DFT results

According to DFT-PBEsol, the (010) surface of Ni2GeSi (space group Pmc21) (11.3 Å film) has a work function Φ of 4.44 eV.
At the DFT-r2SCAN level, A15 Ti3Ir (space group Pm-3n) shows a unit-cell edge length a of 4.999 Å. In experiments on it, a = 5.007 Å (Cr3Si type (A15)).
According to PBE+D3(BJ), neutral $\mathrm{V_{S}}$ in monoclinic Mo$_{2}$SSe$_{2}$Te (space group P2$_{1}$/m) (24-atom cell) has an average nearest-neighbor outward relaxation at the defect site of -0.042 Å and a largest displacement of a host atom of 0.098 Å.
At the DFT-PBE level, the (001) facet of orthorhombic TiCoSi (space group Pnma) (3.4 Å film) shows a work function Φ of 3.90 eV.
At the DFT-r2SCAN level, Sn substituting for B in cristobalite-type BPO4 (space group I-4) (1 in 8) shows a net spin magnetic moment per cell of 1 Bohr magnetons and a largest on-site spin moment of 0.336 Bohr magnetons.
According to DFT-r2SCAN, the (010) facet of orthorhombic TiSiO$_{4}$ (space group Pmn2$_{1}$) (9.0 Å film) has a valence band maximum below the vacuum level of 8.00 eV.
According to DFT-PBEsol, the (110) surface of InAlN2 (space group I-42d) (6.7 Å film) (remark: doubtful: it includes the strain energy of another functional's geometry) has a γ$_{surf}$ of 1.88 J m-2.
At the DFT-PBE level, tetragonal Nb$_{2}$VCN$_{2}$ (space group I4/mmm) shows a unit-cell edge length a of 3.068 Å, a unit cell dimension c of 13.36 Å, a ρ$_{calc}$ of 7.312 g/cc, an average nearest-neighbor distance ⟨d$_{NN}$⟩ of 2.107 Å and a shortest nearest-neighbor distance of 2.039 Å.
At the DFT-PBE level, tetragonal HfZrO$_{4}$ (space group P-4m2) shows a calculated largest gap near E$_{F}$ of 4.237 eV and a calculated E$_{LUMO}$ − E$_{HOMO}$ of 4.237 eV.
According to DFT-PBEsol, the (100) facet of orthorhombic W$_{2}$MoGe$_{2}$Si$_{4}$ (space group Fmm2) (4.6 Å film) has a γ$_{surf}$ of 2.16 J m-2.
According to DFT-PBE, $\mathrm{O_{F}}$ in cubic Cs$_{3}$AlF$_{6}$ (space group Fm-3m) (1 in 24) has a net spin magnetic moment per cell of 1 Bohr magnetons and a largest on-site spin moment of 0.718 Bohr magnetons.
At the SevenNet-l3i5 (machine-learned potential) level, monoclinic AuAg$_{3}$In (space group Cm) shows a mean atomic volume of 19.2 A^3/atom.
At the rev-vdW-DF2 level, monoclinic Sn$_{2}$S$_{3}$Se (space group Cm) (remark: doubtful) shows an electron effective mass of 0.35 m_e.
According to HSE06@PBE, the (110) facet of tetragonal SnSe$_{2}$ (space group I-42d) (13.4 Å film) has a calculated direct gap E$_{g}$,dir of 2.061 eV. When bulk SnSe2 (P-3m1) is measured, the smallest direct gap is 1.62 eV (optical measurement).
According to PBE0@PBE, a 2D slab of trigonal HfZr$_{3}$Se$_{8}$ (space group P-3m1) (2 layers) has a calculated direct gap E$_{g}$,dir of 1.797 eV.
According to DFT-PBEsol, the (111) facet of Ge (16.6 Å film, hydrogen-capped) (remark: doubtful: the gap is so narrow that the bands may be crossed or inverted) has a calculated VBM–CBM gap of 0.12 eV.